First-principles data

formula; symmetry; system; functional; result; experiment
hexagonal Bi2O9Si3; P6_3/m; Sr dopant on a Bi site (Sr_Bi), 1 out of 4; AM05; "calculated widest gap near the Fermi level 3.475 eV; calculated gap between filled and empty levels 0.047 eV"; -
3R-GaSe; -; vanadium dopant on a Ga site (site 2 of 2), 12.5% V doping; HSE06; "calculated widest gap near the Fermi level 1.491 eV; calculated gap between filled and empty levels 1.491 eV; net spin moment of the cell 2 μB; largest spin moment on one atom 1.983 μB"; undoped GaSe (R3m): band gap 2.0 eV
triclinic In2SSe3Zn; P1; Br dopant on a Se site (Br_Se) (site 2 of 3), 1 out of 15; r²SCAN; "calculated widest gap near the Fermi level 1.499 eV; calculated gap between filled and empty levels 0.000 eV"; -
LiCa2NTe; P4/mmm; neutral Te vacancy, 30-atom cell; TASK; "calculated widest gap near the Fermi level 0.998 eV; calculated gap between filled and empty levels 0.998 eV"; -